Calculated properties

At the mBJ level, Mg2Ta2O7 [C2/m] shows a calculated minimum vertical band gap of 5.323 eV. According to r2SCANh, C6H2F4O2 [P2_1/c] (at 1 GPa) has a calculated minimum vertical band gap of 4.106 eV. According to evGW0@r2SCAN, C10H6B2F4N4 [C2/m] (at 2 GPa) has a calculated minimum vertical band gap of 6.794 eV. At the HSE level, Be5Cd3S4Se4 [P3m1] (at 16 GPa) shows a calculated minimum vertical band gap of 1.274 eV and a directional harmonic mean hole mass ⟨1/m_h*⟩⁻¹ of 0.404 mₑ. At the HSE level, brownmillerite-type dicalcium aluminate (at 4 GPa) shows a calculated minimum vertical band gap of 5.428 eV. According to mBEEF, strontium hafnate [Cmcm] (-1% uniaxial strain along [100]) has a calculated minimum vertical band gap of 3.968 eV. Measurements on SrHfO3 (Pnma) find a band gap of 6.1 eV (film, spectroscopic ellipsometry). At the HSE level, cesium fluorosilicate [Fm-3m] (+2% biaxial strain in the (111) plane, other dimensions held) shows a calculated minimum vertical band gap of 8.873 eV, a strain energy of 1.751 meV/atom and an average in-plane stress (tensile positive) of 0.652 GPa. According to LDA, ZrAl2SrO6 [R32] has a calculated minimum vertical band gap of 3.592 eV. According to DD-r2SCANH, Sn2SeSO10 [C2] (at 1.5 GPa) has a calculated minimum vertical band gap of 6.110 eV. According to r2SCAN+D3(BJ), C10H6Br2N2O4 [P-1] has a calculated minimum vertical band gap of 1.537 eV. According to HSE06+D3, C18H24N2O4 [P-1] (at 2 GPa) has a calculated minimum vertical band gap of 1.603 eV and a directional harmonic mean hole mass ⟨1/m_h*⟩⁻¹ of 1.356 mₑ. According to HSE, CdInLaTeSe2 [Pm] has a calculated minimum vertical band gap of 1.895 eV.